Calculations on ZnY3N (space group Pm-3m, cubic) with PBEsol yield an atomic volume of 20.9 A^3/atom.
Calculations on Mg2Ca2P3 (space group C2/m, monoclinic) with r2SCAN+rVV10 yield an atomic volume of 21.6 A^3/atom.
Calculations on Tb11Ni4In9 (space group Cmmm) with r²SCAN yield an atomic volume of 23.6 A^3/atom.
With r²SCAN, we obtain for Ti4ZrSr5O15 (space group R-3m, rhombohedral) an atomic volume of 12.4 A^3/atom.
Calculations on Al8GaAg2LuS16 (space group I-4m2, tetragonal) with HSE06 yield an atomic volume of 22.5 A^3/atom.
Calculations on CaSr2P2 (space group Pnma, orthorhombic) with r²SCAN yield an atomic volume of 29.0 A^3/atom.
Calculations on CdPdGd (space group P-62m, hexagonal) with r²SCAN yield an atomic volume of 22.0 A^3/atom. Measurements on it find a volume of 21.67 Å³/atom (diffraction).
Calculations on WThSi2 (space group Pnma, orthorhombic) with LDA yield an atomic volume of 18.4 A^3/atom.